{"formula": "Sc2InGaAl2N6", "sg": "C2", "case": "C2 order with 43% unlike pairs", "xc": "PBEsol", "volume [Å³ per atom]": 10}
{"formula": "ordered W0.5Mo0.5O2", "sg": "P-6m2", "xc": "rev-vdW-DF2", "volume [Å³ per atom]": 12}
{"formula": "SiC7", "sg": "P-43m", "case": "+1.6% biaxial strain in the (001) plane", "xc": "PET-OMat-S (machine-learned potential)", "volume [Å³ per atom]": 7}
{"formula": "L12 MnPt3", "case": "at 6 GPa", "xc": "PBE", "volume [Å³ per atom]": 15, "lab value": "MnPt3 (Pm-3m) at ambient pressure: volume 14.83 Å³/atom (diffraction)"}
{"formula": "Al2NP", "sg": "R3m", "xc": "PET-OMat-S (machine-learned potential)", "volume [Å³ per atom]": 15}
{"formula": "In2GaAlAs4", "sg": "P3m1", "xc": "GFN1-xTB (tight binding)", "volume [Å³ per atom]": 25}
{"formula": "In6AlP5As2", "sg": "R3m", "xc": "PBEsol", "volume [Å³ per atom]": 25}
{"formula": "FeCo4", "sg": "C2/m", "xc": "PET-OMat-S (machine-learned potential)", "volume [Å³ per atom]": 11}
{"formula": "MgZn2Se3", "sg": "P3m1", "xc": "LDA", "volume [Å³ per atom]": 23}
{"formula": "HfWTi2Si4", "sg": "Pm", "case": "-0.8% uniaxial strain along [100]", "xc": "PET-MAD-S 1.6 (machine-learned potential)", "volume [Å³ per atom]": 15}
{"formula": "Y3Au3Sb4", "sg": "I-43d", "xc": "PET-MAD-S 1.6 (machine-learned potential)", "volume [Å³ per atom]": 24, "lab value": "volume 23.66 Å³/atom (diffraction)"}
{"formula": "RbLi4La", "sg": "P6/mmm", "case": "-3% uniaxial strain along [0001]", "xc": "PBEsol", "volume [Å³ per atom]": 34}
{"formula": "MnFe3", "sg": "P4/mmm", "case": "+2% biaxial strain in the (100) plane", "xc": "MEAM (force field)", "volume [Å³ per atom]": 12}
{"formula": "RuCo2Si6", "sg": "P-3m1", "xc": "r2SCAN", "volume [Å³ per atom]": 13}
{"formula": "Cd6SeSTe4", "sg": "P3", "case": "+2.4% uniaxial strain along [1-100]", "xc": "r2SCAN", "volume [Å³ per atom]": 33}
{"formula": "Al2SiO5", "sg": "C2/c", "xc": "PBEsol", "volume [Å³ per atom]": 8, "lab value": "Al2SiO5 (P-1): volume 9.17 Å³/atom (298 K, diffraction)"}
{"formula": "BaZn2", "sg": "Imma", "case": "-3% biaxial strain in the (001) plane", "xc": "PBE", "volume [Å³ per atom]": 28}
{"formula": "TaWS2Te2", "sg": "Cm", "case": "+1% uniaxial strain along [010]", "xc": "rev-vdW-DF2", "volume [Å³ per atom]": 22}
{"formula": "CaSnF6", "sg": "R-3", "xc": "SevenNet-l3i5 (machine-learned potential)", "volume [Å³ per atom]": 19}
{"formula": "ordered Hf1.5Zr0.5N", "sg": "Amm2", "case": "at 20 GPa", "xc": "PBEsol", "volume [Å³ per atom]": 14}
{"formula": "SnGeSb4Te8", "sg": "C2/m", "case": "+2% biaxial strain in the (100) plane", "xc": "rev-vdW-DF2", "volume [Å³ per atom]": 32}
{"formula": "Pd2NiAg2Cu7", "sg": "Pmm2", "xc": "r2SCAN+rVV10", "volume [Å³ per atom]": 13}
{"formula": "ordered Zn0.5Cd0.5O", "sg": "P4/mmm", "case": "+2.4% biaxial strain in the (100) plane", "xc": "SCAN", "volume [Å³ per atom]": 12}
{"formula": "Fe4Co3Pd", "sg": "Im-3m", "case": "+3% uniaxial strain along [111]", "xc": "LDA", "volume [Å³ per atom]": 11}
{"formula": "Cd4Te3Se", "sg": "Pm-3m", "xc": "SevenNet-0 (machine-learned potential)", "volume [Å³ per atom]": 28}
{"formula": "Pb2SnS3", "sg": "Immm", "xc": "PBEsol", "volume [Å³ per atom]": 25}
{"formula": "ordered Zn0.25Cd0.75O", "sg": "P-43m", "case": "+1.5% uniaxial strain along [001]", "xc": "r2SCAN", "volume [Å³ per atom]": 15}
{"formula": "h-boron nitride", "case": "+1.2% biaxial strain in the (0001) plane", "xc": "rVV10", "volume [Å³ per atom]": 9, "lab value": "unstrained BN (P63/mmc): volume 9.04 Å³/atom (diffraction)"}
{"formula": "strontium plumbate", "sg": "Imma", "xc": "PBE", "volume [Å³ per atom]": 15, "lab value": "SrPbO3 (Pnma): volume 14.54 Å³/atom (diffraction)"}
{"formula": "ZrPt7Si8", "sg": "Pm", "xc": "PBEsol", "volume [Å³ per atom]": 15}
{"formula": "orthorhombic copper diselenide", "xc": "PET-MAD-S 1.6 (machine-learned potential)", "volume [Å³ per atom]": 20, "lab value": "volume 20.40 Å³/atom (diffraction)"}
{"formula": "CaSn3Se2S2", "sg": "P4/mmm", "case": "-2% biaxial strain in the (001) plane", "xc": "PET-OMAD-S (machine-learned potential)", "volume [Å³ per atom]": 24}